First-principles data

When monoclinic Nb2TaHfN4 (P2/m) is calculated with LDA, the density of states within about 0.2 eV of the Fermi energy is 0.380 states/eV per atom.
When tetragonal ordered SnSe0.5Te0.5 (P4/mmm) is calculated with PBEsol, the cell volume per atom is 29 Å³/atom.
We ran PBE on hexagonal CoOs4Ti6Hf3 (P6_3/mmc) and found that its maximum local spin moment is 0.000 μ_B.
We ran r²SCAN on NiAs-type chromium antimonide and found that its density of states within about 0.2 eV of the Fermi energy is 0.422 states/eV per atom, its average band velocity magnitude at EF is 5.010 10⁵ m/s, its spin polarization P close to the Fermi level is 71.62 % and its maximum local spin moment is 3.341 μ_B. Experimentally, it has an ordered moment of 2.7 μB (B8_1 (NiAs type), for Cr, given as 2S, below Neel point, neutron diffraction).
We ran r²SCAN on monoclinic Nb2TiN3 (C2/m) (ordered variant in C2/m) and found that its density of states within about 0.4 eV of the Fermi energy is 0.393 states/eV per atom.
When tetragonal Cu2GeO4 (I-42m) (constrained to the Cu2SiO4 lattice) is calculated with r2SCAN+rVV10, the density of states within about 0.2 eV of the Fermi energy is 0.541 states/eV per atom.
We ran PBEsol on ZnCoNiO4 (Imma) and found that its magnetic moment is 0.1 μB/atom.
We ran GFN1-xTB (tight binding) on monoclinic AlGa2As3 (Cc) and found that its cell volume per atom is 23 Å³/atom.
We ran TPSS on SiO2 (P6222) (at 5 GPa) and found that its cell volume per atom is 13 Å³/atom. Measurements on SiO2 (P6222) at ambient pressure find a volume of 13.23 Å³/atom (diffraction).
When LiScS2 (P3m1) (+1.5% biaxial strain in the (0001) plane) is calculated with vdW-DF-cx, the computed minimum direct band gap is 1.583 eV.
When rhombohedral Al3ScO6 (R3) is calculated with PBE0, the computed VBM–CBM gap is 7.3 eV.
We ran PBEsol on Mn2SSe (P3m1) (remark: not the ground state; doubtful) and found that its density of states within about 0.2 eV of the Fermi energy is 0.424 states/eV per atom and its spin polarization P close to the Fermi level is -40.01 %.
When tetragonal sodium lanthanum titanate (P4/mmm) (uniaxial strain ∥ [110]: +0.8%) is calculated with PET-OMAD-S+D3(BJ) (machine-learned potential), the ΔE vs. the undeformed cell is 0.629 meV per atom and the σ (uniaxial, tension positive) is 2.105 GPa.
When hexagonal TiSSe (P-6m2) (P-6m2-ordered, unlike-pair fraction 0%) is calculated with PBE+D3(BJ), the cell volume per atom is 20 Å³/atom.
We ran PBE on Ni4Si3Ge (Pm) (+3% uniaxial strain along [100]) and found that its maximum first-shell bond length around silicon is 2.746 angstrom and its avg. transverse strain εT is -1.159 %.
We ran GFN1-xTB (tight binding) on zinc-blende GaAs (F-43m) (+1.6% uniaxial strain along [110], other dimensions held) (remark: without LO-TO splitting) and found that its highest optical phonon frequency at Γ is 210 cm-1. As measured, unstrained GaAs (F-43m) has a highest zone-centre phonon of 269 cm⁻¹ (far-infrared ellipsometry).
When cubic Laves phase PbAu2 (under biaxial strain of +2.4% in the (110) plane) is calculated with LDA, the lowest zone-center optical phonon frequency (negative if imaginary) is -30.50 cm-1.
When Mo6SnAs (Pm-3) is calculated with PBE, the cell volume per atom is 16 Å³/atom.
We ran HSE06 on rhombohedral AlInPCl (R3m) and found that its computed VBM–CBM gap is 1.0 eV.
When monoclinic MgLiHBr2 (P2/m) is calculated with MACE-MPA-0 (machine-learned potential), the cell volume per atom is 21 Å³/atom.
When monoclinic V3Ti4N7 (C2/m) (uniaxial strain ∥ [100]: -1%) is calculated with LDA, the cell volume per atom is 9 Å³/atom.
We ran PBE on cubic ZrZnK2Se4 (F-43m) (remark: doubtful) and found that its harmonic average of the effective mass of holes over crystal directions is 1.217 m_e.
When trigonal magnesium orthogermanate (P-3m1) (uniaxial strain ∥ [11-20]: -1.6%) is calculated with rigid-ion Morse (force field), the ΔE vs. the undeformed cell is 0.881 meV per atom and the σ (uniaxial, tension positive) is -1.573 GPa.
We ran PET-OMat-S (machine-learned potential) on NbMoCN (R3m) (-3% biaxial strain in the (0001) plane, other dimensions held) and found that its ΔE vs. the undeformed cell is 39.32 meV per atom and its average in-plane stress (tensile positive) is -21.32 GPa.
When trigonal VTaN2 (P3m1) is calculated with PET-OMat-S (machine-learned potential) (remark: without LO-TO splitting), the highest optical phonon frequency at Γ is 562 cm-1.
When anti-Ruddlesden-Popper Ca4Sb2O (I4/mmm) is calculated with GLLB-SC, the harmonic average of the effective mass of holes over crystal directions is 0.330 m_e.
When tetragonal Al2CuTi (P4/mmm) (constrained to the CoCuAl2 lattice) is calculated with SevenNet-0 (machine-learned potential) (remark: doubtful: it relaxed to a cell whose proportions differ from the given one's by over 8%), the isotropic shear modulus μ (Hill approximation) is 57.88 GPa, the modulus of elasticity (Hill average) is 160.1 GPa, the elastic modulus C11 is 354.2 GPa, the elastic modulus C12 is 171.3 GPa, the elastic modulus C13 is 222.3 GPa and the elastic modulus C33 is 217.8 GPa.
We ran r²SCAN on trigonal Pb3SeTe2 (P-3m1) (1 GPa) and found that its computed minimum direct band gap is 0.902 eV.
We ran SevenNet-0 (machine-learned potential) on trigonal TiZrHfN3 (P3m1) and found that its cell volume per atom is 11 Å³/atom.
We ran GLLB-SC on Sn3SiO8 (Cmmm) (+2% uniaxial strain along [001]) and found that its computed minimum direct band gap is 2.810 eV.
When trigonal HfSSe (P3m1) (uniaxial strain ∥ [11-20]: -1%) is calculated with PBE+D3(BJ), the cell volume per atom is 23 Å³/atom.
When HfCoSi (F-43m) is calculated with PET-OMat-S (machine-learned potential), the isotropic shear modulus μ (Hill approximation) is 56.60 GPa, the modulus of elasticity (Hill average) is 150.1 GPa, the elastic modulus C11 is 229.5 GPa, the elastic modulus C12 is 101.3 GPa, the elastic modulus C44 is 52.10 GPa and the polycrystalline Poisson's ratio ν (Hill average) is 0.326.